{"compound": "NaHg2GaS4", "space_group": "I-42m, no. 121", "system": "biaxially strained by +2.25% in the (001) plane, cell otherwise fixed", "method": "SOGGA", "effective mass of electrons [m_0]": 0.11}
{"compound": "C8H8N2O2", "space_group": "C2/c, no. 15", "method": "r2SCAN+D3(BJ)", "average volume per atom [Å³/atom]": 9.0, "measured": "volume 9.64 Å³/atom (173 K, diffraction)"}
{"compound": "Sc2GeO4", "space_group": "Fd-3m", "method": "r²SCAN", "enthalpy of formation [eV atom⁻¹]": -2.92}
{"compound": "Cs2Cu2Cd2Se3S", "space_group": "Cm", "system": "+0.75% uniaxial strain along [100]", "method": "r²SCAN", "calculated lowest direct band-gap energy E_dir [eV]": 2.335}
{"compound": "CoNiAg", "space_group": "P3m1", "method": "r²SCAN", "magnetic moment per atom [Bohr magnetons per atom]": 0.83}
{"compound": "Ag2ZnSnS3Te", "space_group": "Cm, no. 8", "system": "Cm configuration, 100% heteroatomic pairs", "method": "HSE06", "calculated bandgap energy [eV]": 0.92}
{"compound": "Cr3Ge", "space_group": "Fm-3m, no. 225", "system": "biaxially strained by +1% in the (111) plane, cell otherwise fixed", "method": "LDA", "magnetic moment per atom [Bohr magnetons per atom]": 0.00}
{"compound": "C8H6Te2", "space_group": "P2_1/c, no. 14", "method": "SOGGA11", "calculated lowest direct band-gap energy E_dir [eV]": 2.203}
{"compound": "Sn2NbS6", "system": "freestanding sheet", "method": "MACE-MPA-0 (machine-learned potential)", "remark": "without LO-TO splitting", "ω_max(Γ) [cm⁻¹]": 310}
{"compound": "MoNi3", "space_group": "Pmmn, no. 59", "method": "PBEsol", "enthalpy of formation [eV atom⁻¹]": -0.12}
{"compound": "PbMgSe2", "space_group": "Pmc2_1, no. 26", "method": "MACE-MPA-0 (machine-learned potential)", "frequency of the lowest Γ-point optical mode (negative values denote imaginary frequencies) [cm⁻¹]": 20.97}
{"compound": "LiAs3O8", "space_group": "C2/m, no. 12", "system": "+1.5% isotropic strain within the (001) plane", "method": "HSE06", "calculated lowest direct band-gap energy E_dir [eV]": 2.938}
{"compound": "TiPdNi4", "space_group": "F-43m, no. 216", "system": "uniaxial strain ε = -2.4% along [001]", "method": "WC", "electronic DOS in a window of about ±0.2 eV centered on the Fermi energy [states/eV per atom]": 1.067}
{"compound": "LaAuZnAs2", "space_group": "P3m1", "method": "SCAN", "electronic DOS in a window of about ±0.2 eV centered on the Fermi energy [states/eV per atom]": 0.056}
{"compound": "zinc metagermanate ilmenite", "method": "r²SCAN", "calculated bandgap energy [eV]": 3.11}
{"compound": "CdHgS2", "space_group": "Pna2_1, no. 33", "system": "-0.75% isotropic strain within the (001) plane", "method": "HSE06", "average volume per atom [Å³/atom]": 25.5}
{"compound": "phosphorus (P)", "space_group": "Pa-3, no. 205", "system": "pressurized to 4.5 GPa", "method": "r²SCAN", "remark": "doubtful", "electronic DOS in a window of about ±0.4 eV centered on the Fermi energy [states/eV per atom]": 0.311}
{"compound": "MoPt2", "space_group": "Immm, no. 71", "method": "AM05", "electronic DOS in a window of about ±0.2 eV centered on the Fermi energy [states/eV per atom]": 0.612, "mean Fermi velocity ⟨v_F⟩ [10⁵ m/s]": 5.340}
{"compound": "Sn6C5Si5", "space_group": "P3m1, no. 156", "method": "MACE-MPA-0 (machine-learned potential)", "elastic stiffness constant C44 [GPa]": 32.16, "Poisson's ratio (Voigt–Reuss–Hill average)": 0.350, "empirical Vickers hardness estimate [GPa]": 4.799, "longitudinal wave speed c_L in a polycrystal [km/s]": 5.207, "transverse sound velocity v_t of the polycrystalline aggregate [km/s]": 2.502, "Debye temperature Θ_D from the average sound velocity [K]": 315.8}
{"compound": "Er2CuO4", "space_group": "I4/mmm, no. 139", "method": "PBEsol+SOC", "electronic DOS in a window of about ±0.2 eV centered on the Fermi energy [states/eV per atom]": 0.876, "largest local spin magnetic moment μ_spin [Bohr magnetons]": 2.721, "maximum absolute local orbital moment [Bohr magnetons]": 3.317}
{"compound": "Zr4Ni5Ag3Sn4", "space_group": "P-43m, no. 215", "method": "PBEsol", "enthalpy of formation [eV atom⁻¹]": -0.35}
{"compound": "SnPtTe4", "space_group": "Imma", "method": "SCAN", "average volume per atom [Å³/atom]": 31.4}
{"compound": "SrPb5Te6", "space_group": "C2/m, no. 12", "system": "biaxially strained by +3% in the (001) plane, cell otherwise fixed", "method": "HSE06", "average nearest-neighbor distance [Å]": 3.300, "smallest first-neighbour distance of strontium [Å]": 3.379, "longest Sr–neighbour distance in the first coordination sphere [Å]": 3.387}
{"compound": "calcium manganite (CaMnO3)", "space_group": "Cmcm, no. 63", "method": "B3LYP", "calculated bandgap energy [eV]": 3.08, "measured": "CaMnO3 (Pnma): optical gap 1.55 eV (at room temperature, from the onset of optical conductivity)"}
{"compound": "KReF6", "space_group": "Fm-3m, no. 225", "method": "SCAN+rVV10", "magnetic moment per atom [Bohr magnetons per atom]": 0.25}
{"compound": "KLaSSe", "space_group": "R3m, no. 160", "method": "MACE-MPA-0 (machine-learned potential)", "average volume per atom [Å³/atom]": 31.2}
{"compound": "CSe2", "space_group": "R-3c", "system": "at 1 GPa", "method": "HSE06+BSE", "binding energy of the lowest Q = 0 exciton [eV]": 1.417}
{"compound": "Al2B2P3Sb", "space_group": "P3m1", "method": "r²SCAN", "ρ [g cm⁻³]": 3.431, "average nearest-neighbor distance [Å]": 2.159, "a-axis lattice constant [Å]": 3.273, "cell length c [Å]": 15.14, "Sb-site bond length averaged over the 4 nearest neighbours [Å]": 3.115}
{"compound": "Pt4CoNi", "space_group": "P4/nmm, no. 129", "system": "shear strain of +4.5% between the [110] and [001] directions", "method": "HSE06", "calculated bandgap energy [eV]": 0.00}
{"compound": "NiAgPd2Au2", "space_group": "P3m1, no. 156", "method": "r²SCAN", "electronic DOS in a window of about ±0.2 eV centered on the Fermi energy [states/eV per atom]": 0.539, "largest local spin magnetic moment μ_spin [Bohr magnetons]": 0.906}
{"compound": "Co3Si", "space_group": "Pm-3m, no. 221", "system": "↑↓↑↓ spin stacking of (111) planes", "method": "HSE06", "electronic DOS in a window of about ±0.4 eV centered on the Fermi energy [states/eV per atom]": 0.231, "largest local spin magnetic moment μ_spin [Bohr magnetons]": 1.194}
{"compound": "AGSe (AgGaSe2)", "space_group": "P-4m2, no. 115", "method": "PBEsol", "energy relative to the ordered I-42d structure [meV/atom]": 32.15}